According to r2SCAN+D3(BJ), C5H4N2O3Se2 (P-1, triclinic) has a theoretical band gap of 2.27 eV.

According to PET-MAD-S 1.6 (machine-learned potential), CsInMo2O8 (P-3m1) has an average volume per atom of 20.1 Å3/atom.

According to HSEsol, Pd3Cu2In2 (R-3m, rhombohedral) (+1% biaxial strain parallel to (0001)) has an average volume per atom of 15.7 Å3/atom.

According to PBEsol, brannerite-type CdV2O6 (C2/m) has a lowest optical phonon frequency at Γ (imaginary shown as negative) of 111.8 cm⁻¹, an average electronic part of the relative permittivity of 6.196 and a polarization-averaged long-wavelength refractive index of 2.489.

At the LDA level, a sheet of TaSSe (+3% uniaxial strain along a shortest lattice vector) shows a lowest optical phonon frequency at Γ (imaginary shown as negative) of 154.4 cm⁻¹.

According to PBEsol, Sc2S2Te (Immm, orthorhombic) (+3% biaxial strain parallel to (001)) has an average volume per atom of 25.0 Å3/atom.

According to PBEsol, CuAu2Sn4 (R-3m, rhombohedral) has a ΔHf of -0.14 eV/atom.

At the LDA level, V3Cr3RhGa (R3) (on the lattice of V3Mo3RhGa) shows a net magnetization of 0.30 μ_B/atom.

At the r2SCAN level, V2PdSi2 (P4/mbm, tetragonal) (-2.25% biaxial strain parallel to (001)) shows a strain perpendicular to the (001) plane of 2.931 %.

According to r2SCAN, TiOF2 (P4/mmm, tetragonal) has a bulk elastic modulus of 145 GPa.

According to r2SCAN+D3(BJ), hexaiodobenzene (C6I6) (-2.25% biaxial strain parallel to (001)) has a harmonic mean of the directional hole effective masses of 1.126 m0, a strain energy per atom of 2.419 meV atom⁻¹ and a half-trace of the in-plane stress tensor (compression negative) of -0.748 GPa.

According to HSE06, BaSrHgGe (F-43m, cubic) has a theoretical Eg^dir of 0.637 eV.

At the PET-OMAD-S (machine-learned potential) level, L12 Pt3In (uniaxially strained by +0.8% along [110]) shows an average volume per atom of 15.9 Å3/atom. As measured, unstrained Pt3In (Pm-3m) has a volume of 15.86 Å³/atom (diffraction).

According to r2SCAN, Ti2NbCo6Ni3 (R3m, rhombohedral) (+1% biaxial (11-20) strain at constant perpendicular cell length) has a theoretical band gap of 0.00 eV.

According to BEEF-vdW, Zn2ScPd3 (P4/mmm, tetragonal) has a ΔHf of -0.67 eV/atom.

According to HSE06+D3(BJ), SiSe2 (P63/mmc) (remark: doubtful: it relaxed to a cell whose proportions differ from the given one's by over 8%) has a theoretical band gap of 0.00 eV. Experiment gives SiSe2 (phase not stated) a band gap of 2.4 eV.